Computed values

We ran DFT (r2SCAN) on RbAgSnCl₆ [P312, trigonal] and found that its volume per atom is 32 Å³/atom.
We ran DFT-PBEsol on CsRbAu₂O₄ [Amm2, orthorhombic] (1 GPa) and found that its volume per atom is 22 Å³/atom.
We ran GAM on CaNi₂PtAl₂ [Cmmm, orthorhombic] and found that its volume per atom is 16 Å³/atom.
We ran r2SCAN+rVV10 on ordered Hf₀.₅Ti₀.₅S₂ [C2/c, monoclinic] and found that its volume per atom is 21 Å³/atom.
We ran vdW-DF3-opt2 on bismuth oxyfluoride [P3m1, trigonal] and found that its volume per atom is 17 Å³/atom. Measurements on BiOF (P4/nmm) find a volume of 14.66 Å³/atom (diffraction).
When Ba2AuO2Br [R-3m] is calculated with BEEF-vdW, the volume per atom is 28 Å³/atom.
When In₅PAsSb₃ [Imm2, orthorhombic] is calculated with PET-OMAD-S (machine-learned potential), the volume per atom is 31 Å³/atom.
We ran DFT (r2SCAN) on rock-salt scandium monoselenide [Fm3̄m, cubic] (biaxial ε_∥ = +0.75%, (110) plane) and found that its volume per atom is 21 Å³/atom. As measured, unstrained ScSe (Fm-3m) has a volume of 20.09 Å³/atom (diffraction).
When MgSbSe₂I [C2/m, monoclinic] is calculated with MACE-MPA-0 (machine-learned potential), the volume per atom is 29 Å³/atom.
When Pb₃Sn₂SeTe₄ [I4mm, tetragonal] is calculated with DFT (r2SCAN), the volume per atom is 33 Å³/atom.
We ran rigid-ion Morse (force field) on zinc orthotitanate [P3̄m1, trigonal] and found that its volume per atom is 11 Å³/atom. In experiments on Zn2TiO4 (P4322), the volume is 10.81 Å³/atom (diffraction).
We ran GFN1-xTB (tight binding) on Bi4Te4SeS [P2/m] (remark: doubtful: it relaxed to a cell whose proportions differ from the given one's by over 8%) and found that its volume per atom is 28 Å³/atom.